norsethite BaMg(CO$_3$)$_2$ (space group R$\bar{3}$m) by DFT (PBE) → volume 12.6 Å³/atom; vs experiment: volume 12.21 Å³/atom (diffraction)
Cs$_2$SrThO$_4$ (space group P2/m) by r2SCAN meta-GGA → volume 21.0 Å³/atom
K$_2$CuAuCl$_6$ (space group P2$_1$/c) by HSEsol → volume 26.4 Å³/atom
WCoSi (space group Pnma), spin polarization neglected by r2SCAN meta-GGA → volume 12.3 Å³/atom
SrRu$_2$Si$_2$ (space group I4/mmm) by DFT (PBE) → volume 18.5 Å³/atom
A15 W$_3$Si by DFT (PBE) → volume 15.1 Å³/atom
Ru4Pt4Sb (space group Cmmm) by r2SCAN meta-GGA → volume 15.9 Å³/atom
BaPtGe$_2$P (space group I4mm) by r2SCAN meta-GGA → volume 20.8 Å³/atom